{"compound": "intermetallic Pt3Ni(110)", "space_group": "Pmmm", "system": "4.4-Å-thick slab", "method": "EV93", "total magnetic moment per atom [μB/atom]": 0.47}
{"compound": "Cs2RuCl6", "space_group": "Fm-3m", "system": "(110) surface, 7.2 Å film", "method": "DFT-PBEsol", "total magnetic moment per atom [μB/atom]": 0.22}
{"compound": "cesium sodium titanium bromide Cs2NaTiBr6", "system": "(110)-oriented film, t ≈ 8 Å, outermost Br atoms replaced with Cl", "method": "DFT-HSE06", "total magnetic moment per atom [μB/atom]": 0.10}
{"compound": "molybdenum iridium nickel germanide Mo2IrNiGe2", "space_group": "P-4m2", "system": "(001) face, 18.9-Å-thick slab", "method": "BLYP", "total magnetic moment per atom [μB/atom]": 0.10}
{"compound": "NaRuF6", "space_group": "C2", "method": "BLYP", "total magnetic moment per atom [μB/atom]": 0.38}
{"compound": "ScFe6Ge4", "space_group": "R-3m", "system": "(0001) surface, 13.1 Å film", "method": "DFT-PBEsol", "remark": "not the ground state", "total magnetic moment per atom [μB/atom]": 1.02}
{"compound": "Mn2IrCo2AuAl2", "space_group": "P-4m2", "method": "DFT-PBEsol", "total magnetic moment per atom [μB/atom]": 1.15}
{"compound": "sodium titanium nickel sulfide Na2TiNi2S4", "space_group": "C2/m", "system": "(010) face, 5.2-Å-thick slab", "method": "optB88-vdW", "total magnetic moment per atom [μB/atom]": 0.25}
{"compound": "MnC2O6", "space_group": "R-3", "system": "nanosheet, N = 4 layers", "method": "HISS", "total magnetic moment per atom [μB/atom]": 0.33}
{"compound": "cubic perovskite BaRuO3", "space_group": "Pm-3m", "method": "DFT-r2SCAN", "total magnetic moment per atom [μB/atom]": 0.46, "lab value": "saturation moment per atom = 0.16 μB (3C cubic perovskite)"}
{"compound": "KFeMo2O8", "space_group": "P-3m1", "method": "DFT-r2SCAN", "total magnetic moment per atom [μB/atom]": 0.42}
{"compound": "Co3Pt4Ni", "space_group": "I4/mmm", "system": "(100) surface, 7.5 Å film", "method": "DFT-HSE06", "total magnetic moment per atom [μB/atom]": 1.23}
{"compound": "intermetallic FePt2Ni(100)", "space_group": "I-4m2", "system": "9.3-Å-thick slab", "method": "HISS", "total magnetic moment per atom [μB/atom]": 1.27}
{"compound": "Gd2CuPtAl8Ge4", "space_group": "C2/m", "method": "HISS", "total magnetic moment per atom [μB/atom]": 0.89}
{"compound": "rubidium nickel bromide RbNiBr3", "space_group": "P6_3/mmc", "system": "(10-10) face, 12.5-Å-thick slab", "method": "WC", "remark": "not the ground state", "total magnetic moment per atom [μB/atom]": 0.40}
{"compound": "Fe2Co3Pd3", "space_group": "P3m1", "system": "(11-20) surface, 4.0 Å film", "method": "DFT-r2SCAN", "total magnetic moment per atom [μB/atom]": 1.65}